Computed values

DFT-LDA predicts that cubic GaAs has a VRH shear modulus G of 44.44 GPa, a Young's modulus E in the Hill approximation of 111.6 GPa, an elastic stiffness coefficient c11 of 117.1 GPa, an elastic stiffness coefficient c12 of 55.43 GPa, an elastic stiffness coefficient c44 of 56.78 GPa and a Poisson's ratio (Voigt–Reuss–Hill average) of 0.255. Experimentally, it has a shear modulus of 48.8 GPa (zincblende, isotropic polycrystal average), a Young's modulus of 116 GPa, a C11 of 118.1 GPa, a C12 of 53.72 GPa (single crystal, 300 K), a C44 of 59.8 GPa (300 K) and a Poisson's ratio of 0.24.
PET-OMAD-S (machine-learned potential) predicts that monoclinic Pb4S2SeTe [Pm, no. 6] has a mean atomic volume of 29.1 Å³ per atom.
rSCAN predicts that orthorhombic Fe2CoPt3NiRh [Pmm2, no. 25] (SL with (m, n) = (1, 1)) has a density of states N(E) averaged over approximately EF ± 0.4 eV of 0.581 states/eV per atom, a spin polarization ratio near the Fermi energy of -23.95 % and a highest spin moment of any atom of 3.357 μB.
GGA-PBEsol gives cubic CsGeBr3 [Pm-3m] a hole eff. mass (directional harmonic avg.) of 0.032 m_e.
WC predicts that Sc2ZrAs2Se2 [Pmmm] has a density of states N(E) averaged over approximately EF ± 0.4 eV of 0.364 states/eV per atom.
GGA-PBE predicts that orthorhombic SrGaSi [Pmma, no. 51] (SL with (m, n) = (1, 1)) has a formation energy from the elements of -0.43 eV atom⁻¹.
PBE+D3(BJ) predicts that a sheet of SnSSe (two layers, parallel, S over S) (remark: doubtful) has an IP of 5.84 eV.
AM05 gives TaInSeS [Pmm2] (3 + 3 superlattice) a mean atomic volume of 22.1 Å³ per atom.
PET-MAD-S 1.6 (machine-learned potential) predicts that Zn2TeSe [P3m1] has a bulk modulus B0 of 53 GPa.
GGA-PBEsol predicts that an isolated sheet of PbCl2 (bilayer, 0° twist, Cl atop Cl) has an electron affinity χ of 4.38 eV.
GLLB-SC gives wurtzite ZnTe an effective mass of electrons of 0.10 m_e. In experiments on ZnTe (F-43m), the electron mass is 0.12 m_e (weighted average over directions).
PBE+D3(BJ) predicts that a sheet of Bi2S3 (two layers, parallel, S over S) has a lattice constant a of 3.993 Å, a ⟨dNN⟩ of 2.775 Å, an out-of-plane distance between the outermost atoms of 16.78 Å and a vertical separation of the two layer centers of 10.13 Å.
GGA-PBEsol gives trigonal Mg2LiAu [P-3m1, no. 164] (SL with (m, n) = (3, 3)) a formation energy from the elements of -0.38 eV atom⁻¹.
MACE-MPA-0 (machine-learned potential) predicts that tetragonal Li2BiSbS4 [P4/mmm, no. 123] (SL with (m, n) = (1, 1)) has a bulk modulus B0 of 61 GPa.
HSE06@PBE gives an isolated sheet of CaCl2 (bilayer, parallel stacking, Cl above subsurface Cl) an IP of 9.03 eV.
PW91 gives CuPt-type In0.5Al0.5P a computed band gap Eg of 1.39 eV. Experimentally, In0.5Al0.5P (alloy, F-43m) has a smallest direct gap of 2.61 eV (film, 6e+17 carriers per cm³, p-type cladding layer in laser structure, photoreflectance).